PBEsol0 gives lanthanum niobate (I41/amd) a calculated bandgap of 6.45 eV. In experiments on LaNbO4 (monoclinic fergusonite, C2/c), the band gap is 4.35 eV (powder, UV-vis diffuse reflectance). HISS gives the indium aluminum antimonide In2AlSb3 (P3m1) a calculated bandgap of 1.11 eV. DFT-PBEsol gives the W-Rh compound WRh3 (Pm-3m) a calculated bandgap of 0.00 eV. DFT-HSE06 predicts that Ni4N (Pm-3m) (-2.4% biaxial strain in the (001) plane, other dimensions held) has a calculated bandgap of 0.00 eV.